Computed values

GGA-PBEsol predicts that triclinic InGaBi2O8 [P-1] has a volume per atom of 13 A^3/atom. RPA@r2SCAN predicts that trigonal TaSi4C5 [P3m1] has a formation energy from the elements of -0.1 eV atom⁻¹. GGA-PBEsol gives tetragonal TiHfGe [P4/nmm] a min. optical phonon freq. at Γ (imag. as negative) of 98.47 cm^-1. r2SCAN meta-GGA gives monoclinic AgAuSnO2 [C2/c] a formation energy from the elements of -0.6 eV atom⁻¹. WC predicts that trigonal Ca2Li3 [P-3m1] has a min. optical phonon freq. at Γ (imag. as negative) of 93.88 cm^-1. GGA-PBEsol predicts that cubic ScHf3N4 [Pm-3m] has a D(E) averaged from about 0.2 eV below to about 0.2 eV above EF of 0.270 states/eV per atom. HSE06 hybrid DFT predicts that rhombohedral Ba2Au [R-3m] (remark: doubtful: it includes the strain energy of another functional's geometry) has a formation energy from the elements of -0.5 eV atom⁻¹. r2SCAN meta-GGA gives orthorhombic Hf2Ti2CN2 [Imm2] a density of 9.438 g/cm³, a mean nearest-neighbour distance of 2.136 Å, a unit-cell edge length a of 4.303 Å, a lattice parameter b of 4.524 Å, a c-axis length of 8.906 Å and a Ti-site bond distance averaged over the first neighbor shell of 2.180 Å. GGA-PBEsol gives MgHgZn2Te2Se2 [C2] an electron effective mass of 0.08 m_e. PBEsol+SOC predicts that monoclinic Ca4P2IBr [P2/m] (remark: without LO-TO splitting) has a highest Γ-point phonon frequency of 290 cm^-1. RPA@PBEsol gives cubic ScTiRuFe [F-43m] (remark: doubtful: it includes the strain energy of another functional's geometry) a formation energy from the elements of -0.4 eV atom⁻¹. HSE06 hybrid DFT predicts that rhombohedral AgTlSe2 [R-3m] (ε_biax = +2.4% in the (11-20) plane) (remark: doubtful: the cells may differ in a second way, such as a distortion that only some of them made, so their differences needn't come from the stated change) has a volume per atom of 25 A^3/atom. In the lab, unstrained AgTlSe2 (P-31m) shows a volume of 28.01 Å³/atom (diffraction). r2SCAN meta-GGA predicts that tetragonal Ta2Ag [P4/nmm] has a min. optical phonon freq. at Γ (imag. as negative) of 80.19 cm^-1. HSE06 hybrid DFT gives MoAu2Cu [P4/mmm] a D(E) averaged from about 0.2 eV below to about 0.2 eV above EF of 0.386 states/eV per atom. HSE06 hybrid DFT predicts that Sc2TiN [Immm] (on the lattice of Sc2ZrN) has a D(E) averaged from about 0.2 eV below to about 0.2 eV above EF of 0.500 states/eV per atom and an avg. Fermi velocity vF of 3.571 10⁵ m/s. r2SCAN meta-GGA predicts that Cd2Cu5O7 [R3m] has a formation energy from the elements of -0.6 eV atom⁻¹. DFT-LDA gives monoclinic TlMgInI2Br4 [C2] (remark: doubtful: it relaxed to a cell whose proportions differ from the given one's by over 8%) a theoretical Eg (direct) of 1.752 eV. RPA@r2SCAN predicts that rhombohedral CdPbF6 [R-3] has a formation energy from the elements of -2.1 eV atom⁻¹. r2SCAN+D3(BJ)+SOC predicts that rhombohedral Ga7Sb5As2 [R3m] (pressurized to 4 GPa) has a theoretical E_gap of 0.0 eV. r2SCAN meta-GGA gives tetragonal SrCuIn2Ge [I4mm] (at the lattice parameters of SrAuIn2Ge) a mean nearest-neighbour distance of 2.765 Å and a ⟨d⟩ from the Cu site to its 5 NNs of 2.688 Å. AM05 gives trigonal ScCu2GaO4 [P-3m1] (pressurized to 4 GPa) a volume per atom of 12 A^3/atom. HSEsol predicts that SrH4O2BrCl [Cm] has an electron effective mass of 0.45 m_e. HSE06 hybrid DFT gives hexagonal BaCaAs2 [P-6m2] a theoretical E_gap of 0.5 eV. GGA-PBEsol gives orthorhombic Ca2AsSb2 [Immm] a bulk modulus B0 of 51 GPa. GGA-PBEsol gives orthorhombic AlGa4N3O3 [Pmm2] a Voigt–Reuss–Hill shear modulus of 47.88 GPa, an E_Hill of 126.1 GPa, a max. Γ phonon freq. (computed cell) of 836.4 cm^-1, a mixing energy relative to Al5N3O3 and Ga5N3O3 in the Pmm2 structure of 38.48 meV/atom, a VRH Poisson's ratio of 0.317 and a longitudinal acoustic velocity (polycrystalline average) of 6.016 km s⁻¹. WC predicts that Mg6GeO8 [Fm-3m] has a harmonic mean of the directional hole effective masses of 1.130 m_e. HSE06 hybrid DFT predicts that hexagonal Mg4IrRhGe2 [P-6m2] has a volume per atom of 17 A^3/atom. CHGNet 0.3.0 (machine-learned potential) predicts that rhombohedral Ga5N3As2 [R3m] ((10-10) in-plane biaxial strain of +2%, no out-of-plane cell relaxation) has an elastic strain energy of 5.801 meV/atom and a direction-averaged in-plane stress σip (positive for tension) of 2.588 GPa. DSH gives trigonal SiGeBi2Se6 [P31m] a theoretical E_gap of 1.2 eV. HSE06 hybrid DFT predicts that K2LiTlI4 [P2/m] has a theoretical E_gap of 3.9 eV. HSE06 hybrid DFT gives hexagonal Pt5In [P-62m] a theoretical E_gap of 0.0 eV. DFT-LDA gives trigonal Pd2Fe7 [P-31m] (at the lattice parameters of Co2Fe7) a net magnetic moment μ of 0.0 μ_B/atom.